Computed values

Within DFT-PBEsol, Hf3ZrSe8 (space group Amm2) is found to have a longest Se bond length in the first coordination shell of 3.333 angstrom.
Within DFT-PBEsol, ordered In0.5Al0.5Sb (space group I-42d) (+1% biaxial strain in the (001) plane) (remark: without LO-TO splitting) is found to have a top zone-centre optical mode of 304 cm⁻¹.
Within DFT-PBEsol, a nanosheet of ordered GaTe0.5Se0.5 (+2% uniaxial strain in its plane, at right angles to a shortest lattice vector, other dimensions held) (remark: doubtful) is found to have an ionization potential of 5.50 eV.
CsCl-type CsI (space group Pm-3m) was studied in DFT-PBE, where its electron band mass equals 0.29 m_0. Measurements on CsI (Pm-3m) find an electron mass of 0.96 m_e (CsCl type, polaron mass).
Within DFT-r2SCAN, GaAlAsBi (space group Pmm2) (+1% uniaxial strain along [001]) is found to have a strain energy of 0.517 meV per atom and a σ_uniaxial (tensile > 0) of 0.643 GPa.
Within DFT-PBEsol, a nanosheet of HfZrSe3Te is found to have a unit-cell edge length a of 3.762 angstrom, a b of 6.517 angstrom, a ⟨d_NN⟩ of 2.687 angstrom, a thickness excluding van der Waals radii of 3.415 angstrom, a distance from hafnium to the closest atom in its first coordination shell of 2.632 angstrom and a longest Hf bond length in the first coordination shell of 2.885 angstrom.
Within MEAM (force field), hcp Mg (at 2 GPa) is found to have a lowest zone-center optical phonon frequency (negative if imaginary) of 145.2 cm⁻¹.
Within DFT-PBEsol, CuPt-ordered InGaAs2 (space group R3m) is found to have a lowest zone-center optical phonon frequency (negative if imaginary) of 46.78 cm⁻¹.
Within DFT-PBE, FePtPdNi (space group Pmmm) (-1.2% biaxial strain in the (010) plane) is found to have a total magnetic moment per atom of 1.18 Bohr magnetons per atom.
Hf2GeSiO8 (space group Pmmm) was studied in PET-OMAD-S (machine-learned potential), where its lowest zone-center optical phonon frequency (negative if imaginary) equals -63.75 cm⁻¹.
Within GFN1-xTB (tight binding), SnSi11 (space group Cm) (on the lattice of GeSi11) is found to have a computed band-gap energy of 0.29 eV.
LiIn (space group R-3m) was studied in DFT-r2SCAN, where its formation energy per atom equals -0.23 eV/atom.
Pb2ZrGeO6 (space group Pmm2) was studied in DFT-PBE, where its orientationally averaged effective hole mass (harmonic average) equals 0.503 m_0.
Within r2SCAN+rVV10, Rh3PtNi2Al6 (space group P4mm) is found to have a computed band-gap energy of 0.00 eV.
ordered PbS0.2Se0.8 (space group Immm) (+1.2% uniaxial strain along [001]) was studied in DFT-r2SCAN, where its electron band mass equals 0.16 m_0.
Within DFT-PBEsol, CuGaO2 (space group P3m1) is found to have a cell volume per atom of 11.8 Å^3/atom. As measured, CuGaO2 (R-3m) has a volume of 11.32 Å³/atom (diffraction).